First-principles data

MACE-MPA-0 (machine-learned potential) run on barium tin oxide BaSnO3 (R-3) finished: V/N = 16.9 A^3/atom; vs lab value: BaSnO3 (Pm-3m): volume = 13.87 Å³/atom (diffraction)